Computed values

Within HSE06@PBE, MoSTe (R3m) ((0001) biaxial strain, ε = -1.6%) is found to have a calculated smallest direct gap of 1.833 eV.
Within HSE06@PBE, BaSrHf2O6 (P4/mmm) is found to have a calculated smallest direct gap of 5.714 eV.
Within PBEsol, zinc-blende GaN ((001) biaxial strain, ε = +2.4%) is found to have a calculated smallest direct gap of 1.448 eV. In experiments on unstrained GaN (zincblende, F-43m), the band gap is 3.28 eV.
ZrNF (F-43m) was studied in HSE06@PBE, where its calculated smallest direct gap equals 5.474 eV.
SnGe3TeSe3 (Pm) ((001) biaxial strain, ε = +1.6%) was studied in optB86b-vdW, where its calculated smallest direct gap equals 0.732 eV.
Within WC, Sr2HfSnO6 (I4/m) is found to have a calculated smallest direct gap of 4.504 eV.
CsCl (Pm-3m) (on the lattice of CsBr) was studied in PBE+D3(BJ), where its calculated smallest direct gap equals 4.734 eV. When unstrained CsCl (CsCl type, Pm-3m) is measured, the band gap is 8.3 eV (mostly low-temperature values).
Within HSE06@PBE, Ga3B3N5As (Cm) (under uniaxial strain of +2.4% in the [100] direction) is found to have a calculated smallest direct gap of 1.354 eV.
YInGa2O6 (P-3m1) (-3% biaxial strain in the (0001) plane) was studied in HSE06@PBE, where its calculated smallest direct gap equals 3.924 eV.
An ultrathin sheet of Sn2SO (in-plane strain: -1%, biaxial) was studied in PBE+D3(BJ), where its calculated smallest direct gap equals 1.557 eV.
Within GW (G₀W₀@PBE), rhombohedral BaTiO3 ((0001) in-plane biaxial strain of +3%, no out-of-plane cell relaxation) is found to have a calculated smallest direct gap of 4.674 eV. Measurements on unstrained BaTiO3 (tetragonal, P4mm) find a smallest direct gap of 3.05 eV (single crystal, 298 K, from k^2 extrapolation, optical absorption edge).
B1 KBr (pressure: 1 GPa) was studied in GW (G₀W₀@LDA), where its calculated smallest direct gap equals 7.069 eV. In experiments on KBr (Fm-3m) at ambient pressure, the band gap is 7.4 eV.
Within PBE, Ta3NbO10 (Pm) (-3.6% biaxial strain in the (001) plane) is found to have a calculated smallest direct gap of 2.738 eV.
An ultrathin sheet of ordered W0.5Mo0.5O3 was studied in HSE06@PBE, where its calculated smallest direct gap equals 3.860 eV.
Cu3VSeS3 (R3m) was studied in PBE0, where its calculated smallest direct gap equals 3.150 eV.
Within revPBE, ordered In0.75Sc0.25N (Pm) (using the In3AlN4 cell parameters) is found to have a calculated smallest direct gap of 0.943 eV.
Within PBE0@PBE, Sr2OSe (R-3m) is found to have a calculated smallest direct gap of 3.871 eV.
Within SCAN, LaScO3 (P3m1) (using the LaLuO3 cell parameters) is found to have a calculated smallest direct gap of 4.101 eV. As measured, unstrained LaScO3 (Pnma) has a band gap of 6.0 eV (onset of optical conductivity).
Li2ClF (P4/mmm) was studied in HSE06@PBE, where its calculated smallest direct gap equals 7.922 eV.
Ga4TeSe3 (P3m1) was studied in PBE0@PBE, where its calculated smallest direct gap equals 1.847 eV.
Within GW (G₀W₀@PBE), ordered MgS0.5Se0.5 (R-3m) is found to have a calculated smallest direct gap of 4.081 eV.
InS (I4/mcm) (+2.25% [110] uniaxial strain, lateral dimensions fixed) was studied in PBE, where its calculated smallest direct gap equals 0.260 eV. When unstrained InS (Pnnm) is measured, the smallest direct gap is 2.45 eV (single crystal, 290 K, electroreflectance).
Within RPBE, Na3AgH4O4 (Cm) is found to have a calculated smallest direct gap of 1.533 eV.
cubic antiperovskite Na3OI was studied in HSE06@PBE, where its calculated smallest direct gap equals 3.479 eV.